## GaInO<sub>3</sub> (gallium indium oxide) (R3)
PBEsol results
average volume per atom: 11.6 Å3/atom
experimental value: GaInO3 (P63/mmc): volume = 11.42 Å³/atom (diffraction)

## CoIr<sub>2</sub>NiSi<sub>4</sub> (cobalt iridium nickel silicide) (Pm), -1.5% (001) biaxial strain
PBE results
average volume per atom: 13.2 Å3/atom

## TaSbS<sub>5</sub> (I4mm), pressurized to 20 GPa
PBEsol results
average volume per atom: 20.1 Å3/atom

## rhombohedral BiAlO<sub>3</sub> (R3c)
r²SCAN results
average volume per atom: 11.0 Å3/atom

## AlNbC<sub>2</sub> (aluminum niobium carbide) (P6<sub>3</sub>mc)
r²SCAN results
average volume per atom: 13.2 Å3/atom

## Li<sub>2</sub>PtPdZn<sub>4</sub> intermetallic (R-3m), under uniaxial strain of -2% in the [11-20] direction
PBEsol results
average volume per atom: 13.3 Å3/atom

## Sn3Ge2C (P3m1), -3.6% biaxial strain in the (0001) plane
optB88-vdW results
average volume per atom: 23.1 Å3/atom

## Ruddlesden–Popper Sr<sub>3</sub>Ti<sub>2</sub>O<sub>7</sub>, +2% (001) biaxial strain
AM05 results
average volume per atom: 13.2 Å3/atom
experimental value: unstrained Sr3Ti2O7 (I4/mmm): volume = 12.92 Å³/atom (diffraction)

## CoNiAl intermetallic (I4mm), under uniaxial strain of +3% in the [110] direction
PBE results
average volume per atom: 11.8 Å3/atom

## PtNiGe (platinum nickel germanide) (Pmn2<sub>1</sub>)
PET-OMat-S (machine-learned potential) results
average volume per atom: 14.4 Å3/atom

## Ga<sub>3</sub>PSb<sub>2</sub> (Imm2), -3.6% (010) biaxial strain
r²SCAN results
average volume per atom: 24.4 Å3/atom

## RuCoIrPtSi<sub>8</sub> (Pmm2), -2.4% (001) biaxial strain
PBE results
average volume per atom: 14.7 Å3/atom

## ordered Si<sub>0.875</sub>Ge<sub>0.125</sub> (P-43m), -1.2% (001) biaxial strain
PBEsol results
average volume per atom: 20.1 Å3/atom

## ordered SnS<sub>0.25</sub>Se<sub>0.25</sub>Te<sub>0.5</sub> (Pm), +0.8% (001) biaxial strain
MACE-MPA-0 (machine-learned potential) results
remark: doubtful: it relaxed to a cell whose proportions differ from the given one's by over 8%
average volume per atom: 31.2 Å3/atom

## Zn<sub>3</sub>TeO<sub>6</sub> (R3), -3.6% (0001) biaxial strain
PBEsol results
average volume per atom: 10.4 Å3/atom
experimental value: unstrained Zn3TeO6 (C2/c): volume = 11.32 Å³/atom (293 K, diffraction)

## Ti<sub>5</sub>CN<sub>4</sub> (I4/m), +1.6% (001) biaxial strain
PBEsol results
average volume per atom: 9.6 Å3/atom